## Li$_{2}$ThAs$_{2}$ (P$\bar{3}$m1, no. 164), tellurium incorporated on the arsenic sublattice, 1 out of 18
SOGGA11 results
remark: doubtful: it includes the strain energy of another functional's geometry
ΔE$_{sub}$: -0.03 eV

## Rb2PdF3Cl (Amm2), (110) surface, 3.5 Å film
r²SCAN+SOC results
conduction band minimum below the vacuum level: 2.73 eV

## NiV2O6 (Amm2), (010) surface, 8.0 Å film
r2SCAN results
E$_{surf}$: 0.56 J/m^2

## coldwellite (Pd$_{3}$Ag$_{2}$S), (001)-oriented surface, slab thickness = 5.4 Å
PBEsol results
vacuum work function: 5.01 eV

## Au$_{5}$Cu$_{7}$ (C2/m, no. 12), neutral gold vacancy (next to 5 Au and 7 Cu), calculated in a cell of 36 atoms
LDA results
N(E) within ~0.4 eV of E$_{F}$: 0.295 states/eV per atom

## TiRuP (P31m), Te substituting for P (next to 6 Ru and 3 Ti), 1 in 9
HSE06 results
ΔE$_{sub}$: 2.82 eV

## In5PAs4 (Imm2), (100) surface, 8.6 Å film
r2SCAN results
ionisation energy: 5.20 eV

## ordered Cs$_{0.75}$Rb$_{0.25}$Br (I4/mmm, no. 139)
r2SCAN results
lattice parameter a: 7.234 Å
lattice parameter c: 14.45 Å

## Mg3SSe2 (Cc), (010) surface, 12.4 Å film
TASK results
conduction band minimum below the vacuum level: 1.51 eV

## TaW$_{3}$S$_{4}$Se$_{4}$ (Pm, no. 6), bismuth incorporated on the tungsten sublattice (site 3 of 3), 1 out of 6
HSE06+D3(BJ) results
N(E) within ~0.4 eV of E$_{F}$: 0.299 states/eV per atom

## VOF (P4$_{1}$2$_{1}$2, no. 92)
r2SCAN results
lattice parameter a: 4.629 Å
lattice parameter c: 6.106 Å

## GdLa$_{2}$O$_{3}$, thin film exposing the (10$\bar{1}$0) face, about 9 Å thick, orientation given in the ordered crystal's axes, with lutetium in place of the outermost lanthanum
HSEsol results
net spin moment: 1.20 μ_B/atom

## NaSr$_{4}$B$_{3}$N$_{6}$ (Im$\bar{3}$m, no. 229)
HISS results
Hill-averaged shear modulus G$_{H}$: 45.88 GPa
E$_{VRH}$: 115.8 GPa
c$_{11}$: 163.5 GPa
c$_{12}$: 40.22 GPa
c$_{44}$: 37.59 GPa
ν$_{VRH}$: 0.263

## HfSi$_{2}$C$_{3}$(100) (Imm2, no. 44), slab thickness = 9.6 Å
PBEsol results
E$_{surf}$: 2.05 J/m^2

## chalcopyrite ZnGeP$_{2}$
r2SCAN results
atomic volume: 19.9 Å³/atom
measured: volume = 20.05 Å³/atom (diffraction)

## La2PtN2 (Fmmm)
r2SCAN results
Debye temperature derived from elastic moduli: 314.7 K